Calculated properties

Task: estimate the DFT (PBEsol) result for Co3Fe (space group C2/m) (-1.2% biaxial strain in the (001) plane).
Answer: length of lattice vector a 8.073 Å, b lattice parameter 2.438 Å, unit-cell parameter c 4.305 Å, crystal density 9.240 g/cm^3, mean nearest-neighbour (NN) spacing 2.429 Å and shortest center-to-vertex distance in the Co coordination polyhedron 2.428 Å

Task: estimate the DFT-LDA result for Zn$_3$S$_2$Te (space group P3m1, No. 156) (remark: without LO-TO splitting).
Answer: top zone-centre optical mode 339 1/cm

Q: What does DFT (PBE) give for MnGe (space group P2$_1$3, No. 198) (+1.5% isotropic strain within the (001) plane)?
A: The net magnetic moment μ is 1.0 μB/atom.
As measured, unstrained MnGe (B20, P213) has a saturation moment per atom of 0.95 μB (in a saturating field, 5 K, approximate; field-induced technical saturation above about 13 T, helimagnet, magnetization curves).

Q: What does HSE06 hybrid DFT give for VNaS$_2$ (space group P$\bar{3}$m1, No. 164)?
A: The net magnetic moment μ is 0.5 μB/atom.

Q: What does r²SCAN+D3(BJ) give for SiBr$_4$ (space group P2$_1$/c, No. 14) (+1% isotropic strain within the (100) plane)?
A: The length of lattice vector a is 10.02 Å, the b lattice parameter is 6.744 Å, the unit-cell parameter c is 10.27 Å, the crystal density is 3.404 g/cm^3, the mean nearest-neighbour (NN) spacing is 2.194 Å and the shortest center-to-vertex distance in the Si coordination polyhedron is 2.193 Å.
In the lab, SiBr4 (P21/c) shows a = 10.285, b = 6.763, c = 10.377 Å (single crystal, 271 K, single-crystal X-ray diffraction, on the paper's own axes). In the lab, unstrained SiBr4 (phase not stated) shows a density of 3.292 g/cm³ (202 K).

Task: estimate the DFT (PBE) result for Pb$_3$La (space group Pm$\bar{3}$m, No. 221).
Answer: cell volume per atom 31 Å3/atom
When Pb3La (Pm-3m) is measured, the volume is 30.16 Å³/atom (diffraction).

Task: estimate the PET-OMAD-S+D3(BJ) (machine-learned potential) result for a sheet of Al4TeSe2S (+4% uniaxial strain in its plane, at right angles to a shortest lattice vector, other dimensions held).
Answer: frequency of the lowest Γ-point optical mode (negative values denote imaginary frequencies) 52.86 1/cm

Task: estimate the HSE06 hybrid DFT result for monoclinic In₄GaAlN₆ (space group No. 8).
Answer: calculated band gap E$_g$ 1.7 eV

Task: estimate the PET-OMAD-S (machine-learned potential) result for Al$_3$Cu$_2$AgO$_6$ (space group C2/m, No. 12) (-1.5% isotropic strain within the (001) plane).
Answer: energy relative to the unstrained structure 2.894 meV per atom and direction-averaged in-plane stress σ$_{ip}$ (positive for tension) -3.184 GPa

Task: estimate the TPSS result for PdK$_2$Cl$_4$ (space group P4/mmm, No. 123).
Answer: calculated direct gap E$_g$,dir 1.780 eV
Measurements on PdK2Cl4 (P4/mmm) find an optical gap of 1.83 eV (single crystal, 8 K, optical absorption).

Task: estimate the DFT (PBE) result for C54-TiSi$_2$ (-0.5% [001] uniaxial strain).
Answer: electronic density of states near the Fermi level (within about 0.2 eV) 0.368 states/eV per atom, energy relative to the unstrained structure 0.438 meV per atom and uniaxial stress (+ tensile, − compressive) -1.975 GPa

Q: What does DFT (PBEsol) give for SnHgSeTe (space group Pmm2)?
A: The electronic density of states near the Fermi level (within about 0.2 eV) is 0.223 states/eV per atom, the average Fermi velocity is 6.877 10⁵ m/s, the G$_{Hill}$ is 16.53 GPa, the VRH Young's modulus is 43.47 GPa, the ν (Hill average) is 0.314 and the polycrystalline longitudinal sound velocity is 2.771 km s⁻¹.

Task: estimate the revPBE result for Ni$_3$As (space group P6$_3$/mmc, No. 194).
Answer: electronic density of states near the Fermi level (within about 0.2 eV) 0.898 states/eV per atom

Q: What does r²SCAN+D3(BJ)-ATM give for Li₂H₆SeSO₁₀ (space group No. 1) (-0.8% biaxial strain in the (010) plane) (remark: doubtful: this method may have relaxed the cell to another structure than the given one)?
A: The m$_h$* (harmonic average over directions) is 4.044 m_e, the energy relative to the unstrained structure is 0.242 meV per atom and the direction-averaged in-plane stress σ$_{ip}$ (positive for tension) is -0.522 GPa.

Q: What does DFT (PBE) give for Pb6HgZnSe8 (space group P2/m) (-1.2% biaxial strain in the (001) plane)?
A: The length of lattice vector a is 7.520 Å, the b lattice parameter is 4.375 Å, the unit-cell parameter c is 14.54 Å, the crystal density is 7.662 g/cm^3, the mean nearest-neighbour (NN) spacing is 2.777 Å and the shortest center-to-vertex distance in the Hg coordination polyhedron is 2.547 Å.

Task: estimate the DFT (PBE) result for TiTa$_3$C$_4$ (space group Pm$\bar{3}$m, No. 221).
Answer: electronic density of states near the Fermi level (within about 0.2 eV) 0.304 states/eV per atom